First-principles data

- Ba₃SSe₂ [P3̄m1, no. 164], -1% biaxial strain parallel to (112̄0): LDA volume 32.8 Å³/atom
- Hf₃NbMn₄ [Pmmm, no. 47]: MACE-MPA-0 (machine-learned potential) bulk modulus 152 GPa
- Mo₂As₃ [C2/m, no. 12], -1.6% biaxial strain parallel to (001): LDA density of states within about 0.2 eV of the Fermi level 0.409 states/eV per atom
- RuPt2Ni2Si5 [P4mm]: PET-OMat-S (machine-learned potential) lowest optical phonon at the zone centre (negative if imaginary) 21.77 cm⁻¹
- YNiIn [C2/m, no. 12]: r2SCAN density of states within about 0.2 eV of the Fermi level 0.597 states/eV per atom, energy relative to the P-62m structure 25.32 meV/atom
- La₂P [I4/mmm, no. 139], -0.75% biaxial strain parallel to (001): SevenNet-0 (machine-learned potential) volume 27.4 Å³/atom
- Mo₅CrN₆ [C2/m, no. 12]: r2SCAN volume 9.9 Å³/atom
- WNi₄Ag₃ [I4/mmm, no. 139]: r2SCAN volume 13.6 Å³/atom
- C₁₀H₆Cl₂N₂S₂ [P1̄, no. 2]: rVV10 volume 12.3 Å³/atom; vs lab value: volume 12.72 Å³/atom (153 K, diffraction)
- Sn2ZrS6, sheet: MACE-MPA-0 (machine-learned potential) lowest optical phonon at the zone centre (negative if imaginary) 33.67 cm⁻¹
- ZrPdGe [P6̄m2, no. 187]: HSE06 volume 17.1 Å³/atom
- Sr₂CuSb [Fm3̄m, no. 225], lattice parameters set to Sr₂AuSb values: WC shear modulus (Hill average) 22.80 GPa, Young's modulus (Hill average) 56.44 GPa, elastic constant C11 74.01 GPa, elastic constant C12 16.82 GPa, elastic constant C44 19.59 GPa
- SrPbHgO2Cl2 [Cm], on the lattice of BaPbHgO2Cl2: r2SCAN elastic Debye temperature 152.7 K
- FePtPd2 [P3m1], spins tetrahedral: PBEsol density of states within about 0.4 eV of the Fermi level 1.181 states/eV per atom, largest spin moment on one atom 2.823 μB, energy relative to the parallel start 202.0 meV per Fe atom
- CuSn₂As₃ [Cc, no. 9]: r2SCAN lattice constant a 7.213 Å, lattice constant b 12.49 Å, lattice constant c 7.233 Å, density 5.690 g/cm³, mean distance to the nearest neighbour 2.458 Å, β of the conventional cell 109.7 °
- AgGaTeS [I2₁2₁2₁, no. 24]: r2SCAN calculated band gap 1.04 eV
- Y₂Fe₂CGe₂ [C2/m, no. 12]: BEEF-vdW density of states within about 0.2 eV of the Fermi level 0.562 states/eV per atom
- Zr₂ZnO [Cmcm, no. 63]: SevenNet-l3i5 (machine-learned potential) shear modulus (Hill average) 37.75 GPa, Young's modulus (Hill average) 103.5 GPa, Poisson's ratio (Hill average) 0.371, longitudinal speed of sound in a polycrystal 5.215 km/s, transverse speed of sound in a polycrystal 2.361 km/s, elastic Debye temperature 313.4 K
- RbPbBi [P6₃mc, no. 186]: N12 volume 43.4 Å³/atom
- C₈H₄N₂Se₂ [P2₁/c, no. 14], lattice parameters set to C₈H₄N₂S₂ values: HSE06+D3 mean distance to the nearest neighbour 1.280 Å, mean distance from the Se site to its 2 nearest neighbours 1.870 Å
- MoRu₄Al₃ [P4/mmm, no. 123]: LAK volume 14.0 Å³/atom
- Cd₃SnTe₃S [Cm, no. 8], lattice parameters set to Pb₃SnTe₃S values: r2SCAN mean electron effective mass 0.17 m_e
- cubic antiperovskite Ca3GeO [Pm-3m], at 4 GPa: HSE06 calculated band gap 0.44 eV; vs lab value: Ca3GeO (Imma): optical gap 0.8 eV (from a Tauc plot for a direct gap, at room temperature, by diffuse reflectance, on a pressed powder)
- Sc₅Tl₃ [P4/mmm, no. 123]: AM05 density of states within about 0.2 eV of the Fermi level 1.194 states/eV per atom